Computed values

With rVV10, we obtain for Ca₂Cl₈GeSn (space group P1̄, #2) an E_f of -1.86 eV/atom. With mBEEF, we obtain for frohbergite (iron ditelluride) an average volume per atom of 20.5 Å^3/atom. In experiments on FeTe2 (Pnnm), the volume is 21.44 Å³/atom (diffraction). Calculations on C₂S₂Sc₃Y (space group P3m1, #156) with HSE06 (remark: doubtful) yield a theoretical minimum vertical band gap of 1.160 eV. With PET-OMAD-S (machine-learned potential), we obtain for Ru₂SiTa (space group P4/mmm, #123) an E_f of -0.57 eV/atom. With r2SCAN, we obtain for BiInS₂ (space group C2/m, #12) a density of states within about 0.4 eV of the Fermi energy of 0.136 states/eV per atom. With LDA, we obtain for ordered MoSe₁.₇₅S₀.₂₅ (space group Cm, #8) (on the lattice of Zr4Se7S) a net magnetization of 0.01 μB/atom. With HSE06, we obtain for Ga3BP4 (space group Pmm2) an average volume per atom of 17.9 Å^3/atom. Calculations on ordered Mo₀.₂₅W₀.₇₅ (space group Immm, #71) with PET-OMat-S (machine-learned potential) (remark: without LO-TO splitting) yield a highest Γ-point phonon frequency of 247 cm^-1. Calculations on calcium hexafluorotitanate (space group Fm3̄m, #225) (-1% uniaxial strain along [110]) with LDA yield a theoretical E_g of 4.89 eV. Calculations on RbBeCl3 (space group Cmc21) (+0.8% uniaxial strain along [001]) with PET-OMat-S (machine-learned potential) yield an average volume per atom of 29.4 Å^3/atom. Calculations on PdMn3B2 (space group Fmm2) with r²SCAN-L (remark: doubtful: it includes the strain energy of another functional's geometry) yield an E_f of -0.10 eV/atom. Calculations on Li₂RaS₄Si (space group I4̄2m, #121) with PBEsol yield an effective mass of electrons of 0.44 m0. With CAM-B3LYP, we obtain for Al₂As₃Ga (space group C222₁, #20) (on the lattice of GaAl2P3) a theoretical E_g of 4.55 eV. Calculations on AgNbNi₄ (space group F4̄3m, #216) with PET-OMat-S (machine-learned potential) yield a longitudinal sound velocity v_l (polycrystalline) of 5.700 km/s, a S-wave velocity of the polycrystalline material of 3.079 km/s and an elastic-constant Debye temperature T_D of 437.8 K. Calculations on MgCdPb2As4 (space group I-4) (on the lattice of MgCdPb2P4) with r2SCAN (remark: without LO-TO splitting) yield a highest Γ-point phonon frequency of 338 cm^-1. With MACE-MPA-0 (machine-learned potential), we obtain for Pb2HfTiO6 (space group Imm2) an average volume per atom of 14.8 Å^3/atom. Calculations on Ag₂CuSnTe₄ (space group I4̄2m, #121) with r2SCAN yield a minimum optical phonon frequency ω_min at the Γ point (imaginary modes negative) of 44.19 cm^-1. With PBEsol, we obtain for BaBi₂Mn₂ (space group P3̄m1, #164) (remark: not the ground state) an E_f of 0.08 eV/atom. With r²SCAN+D3(BJ)-ATM, we obtain for LiNa₂O₄P (space group I4̄2m, #121) a hole conductivity effective mass (directional harmonic mean) of 3.550 m0. With optB88-vdW, we obtain for CrNa₂Se₄Ti (space group P2/m, #10) (remark: doubtful) a density of states within about 0.2 eV of the Fermi energy of 0.440 states/eV per atom. Calculations on Cu₃Ni₂Pt (space group P3m1, #156) with HSE06 yield a theoretical E_g of 0.00 eV. Calculations on GaLi₂ScTe₄ (space group I4̄, #82) with r2SCAN yield an average volume per atom of 32.1 Å^3/atom. With PET-MAD-S 1.6 (machine-learned potential), we obtain for Mo₂NbPt (space group Ama2, #40) an average volume per atom of 16.1 Å^3/atom. Calculations on HfPtRuSb₂Ti (space group Cc, #9) (+2.4% uniaxial strain along [010], other dimensions held) with r²SCAN+rVV10 yield a strain-induced change in total energy of 8.655 meV per atom and an applied uniaxial stress (σ > 0 for tension) of 5.658 GPa. With r2SCAN, we obtain for GaPS3Se (space group P1) an average volume per atom of 23.9 Å^3/atom. Calculations on Ga₄LuN₅ (space group I4/m, #87) with r2SCAN yield a minimum optical phonon frequency ω_min at the Γ point (imaginary modes negative) of -224.1 cm^-1, an average high-frequency dielectric constant of 7.998 and a mean long-wavelength refractive index of 2.828. With PBEsol+DMFT, we obtain for AuPd (space group I41/amd) (on the lattice of AuCu) a maximum dynamically screened moment of a d shell in the paramagnetic state of 0.032 μB, a maximum equal-time d-shell moment of 0.639 μB and a quasiparticle mass renormalisation of 1.045. With r2SCAN, we obtain for AgAl₂LiS₄ (space group I4̄, #82) (on the lattice of LiAgAl2Se4) (remark: without LO-TO splitting) a highest Γ-point phonon frequency of 380 cm^-1. Calculations on lithium phosphide (space group Pm3̄n, #223) with HSE06 yield a theoretical minimum vertical band gap of 1.755 eV. With r2SCAN, we obtain for NiAs-type BaO (space group P63/mmc) (-2% biaxial strain in the (10-10) plane) a unit cell dimension c of 6.483 Å, a mass density of 6.342 g/cc, an average nearest-neighbor distance of 2.702 Å, a minimum first-shell distance around O of 2.702 Å, a longest O–X distance (X = first-shell neighbor) of 2.754 Å and an ε_⊥ (normal to the (101̄0) plane) of 1.834 %. When unstrained BaO (halite, Fm-3m) is measured, the density is 6.09 g/cm³ (calculated from molar volume). With PBEsol, we obtain for BCHf₂ (space group Amm2, #38) a density of states within about 0.2 eV of the Fermi energy of 0.325 states/eV per atom, a Fermi velocity averaged over the Fermi surface of 5.100 10⁵ m/s, a Voigt–Reuss–Hill shear modulus of 162.3 GPa, a Young's modulus E in the Hill approximation of 390.8 GPa, a Poisson's ratio (Hill) of 0.204 and a longitudinal sound velocity v_l (polycrystalline) of 5.745 km/s. Calculations on AlGa₂O₆Sc (space group R3̄, #148) with r2SCAN yield an E_f of -2.73 eV/atom.